Calculated properties

Q: What does HSE06 give for a neutral selenium vacancy in a sheet of ZrSeTe (36-atom host supercell) (remark: doubtful)?
A: The work function Φ is 4.75 eV.

Task: estimate the PBEsol result for the (001) surface of A15 iron (7.2 Å thick).
Answer: work function Φ 4.07 eV
Experiment gives Fe (Im-3m) a work function of 4.67 eV ((001) face).

Q: What does PBEsol give for the (010) surface of Y2Ni2Sn [Immm] (11.1 Å film)?
A: The work function Φ is 3.94 eV.

Q: What does r2SCAN give for the (110) surface of Co2Pd2Ni [I4mm] (7.4 Å thick)?
A: The work function Φ is 4.69 eV.

Q: What does r2SCAN+SOC give for the (101) surface of La2Sb [P4/nmm] (16.4 Å thick)?
A: The work function Φ is 2.50 eV.

Task: estimate the HISS result for a sheet of ZrSnTe4 [P2/m] (2 layers).
Answer: work function Φ 5.69 eV

Q: What does LDA give for the (001) surface of Ga2Al [P4/mmm] (6.1 Å thick)?
A: The work function Φ is 4.71 eV.

Task: estimate the HSE06 result for the (110) surface of Pd7SnP2 [Fmmm] (7.9 Å thick).
Answer: work function Φ 4.62 eV

Q: What does HSE12s give for the (0001) surface of CoPd [R-3m] (8.4 Å film) (remark: doubtful: the run may have ended in a false, metastable or unconverged electronic or spin state)?
A: The work function Φ is 4.58 eV.

Task: estimate the r2SCAN result for the (10-10) surface of Hf2TlC [P63/mmc] (14.3 Å thick).
Answer: work function Φ 3.69 eV

Q: What does r2SCAN+SOC give for the (110) surface of V3W [Fm-3m] (4.3 Å film)?
A: The work function Φ is 4.72 eV.

Q: What does PBEsol give for the (11-20) surface of Ba2IrNiZn6 [R-3m] (13.2 Å thick)?
A: The work function Φ is 3.37 eV.

Q: What does r2SCAN give for the (001) surface of YCu4 [I4/mmm] (6.7 Å thick)?
A: The work function Φ is 3.52 eV.

Q: What does r2SCAN give for a 2D slab of GeSbTe3 [R3m] (1 monolayer) (remark: doubtful)?
A: The work function Φ is 4.93 eV.

Task: estimate the r2SCAN result for a sheet of Ag2TcBr6.
Answer: work function Φ 6.01 eV

Q: What does PBEsol give for the (110) surface of Sc3Rh2Al [P4/mmm] (4.6 Å thick)?
A: The work function Φ is 3.70 eV.

Q: What does HSE06 give for the (001) surface of MnFeB3 [Cmcm] (7.4 Å film)?
A: The work function Φ is 5.06 eV.

Q: What does vdW-DF-C09 give for the (001) surface of ReCr2O6 [P42/mnm] (9.0 Å thick)?
A: The work function Φ is 3.80 eV.

Task: estimate the GAM result for the (110) surface of PdNi2Zn3 [P4/mmm] (7.8 Å thick).
Answer: work function Φ 4.29 eV

Task: estimate the BEEF-vdW result for the (001) surface of D011 nickel trialuminide (7.2 Å thick).
Answer: work function Φ 4.29 eV

Q: What does BEEF-vdW give for the (110) surface of SrMoF6 [I4/m] (13.0 Å thick) (remark: doubtful)?
A: The work function Φ is 5.15 eV.

Task: estimate the r2SCAN result for the (11-20) surface of Hf2CBi [P63/mmc] (3.4 Å thick).
Answer: work function Φ 4.38 eV

Q: What does HSEsol give for the (010) surface of iridium monoboride [Pnma] (7.7 Å thick)?
A: The work function Φ is 5.17 eV.

Task: estimate the PBEsol result for the (110) surface of Ca4LaSe5 [I4/mmm] (8.9 Å film).
Answer: work function Φ 2.59 eV

Q: What does PBEsol give for the (010) surface of MnCoAlB2 [Amm2] (7.2 Å thick)?
A: The work function Φ is 4.88 eV.

Q: What does r2SCAN give for the (11-20) surface of Ir2Cu3Al3 [P3m1] (6.2 Å thick)?
A: The work function Φ is 4.71 eV.

Q: What does r2SCAN+rVV10 give for the (100) surface of Sc3SiSe [P21/m] (14.9 Å thick)?
A: The work function Φ is 3.10 eV.

Task: estimate the BEEF-vdW result for a (110) thin film of Ba3Pd2Ge4 (~8 Å thick, indexed on the ordered crystal's axes, outermost Pd replaced by Zn).
Answer: work function Φ 3.23 eV

Q: What does r2SCAN give for the (110) surface of Fe2AlSi [P4/mmm] (7.9 Å thick)?
A: The work function Φ is 4.71 eV.

Task: estimate the r2SCAN result for the (001) surface of FePt2Ni6 [C2/m] (7.2 Å thick).
Answer: work function Φ 4.82 eV

Task: estimate the AM05 result for the (10-10) surface of Hf3Pd2In3 [P-62m] (19.3 Å thick).
Answer: work function Φ 3.75 eV

Task: estimate the PBEsol result for the (100) surface of Ta2Ru5As [Pbam] (8.1 Å thick).
Answer: work function Φ 4.32 eV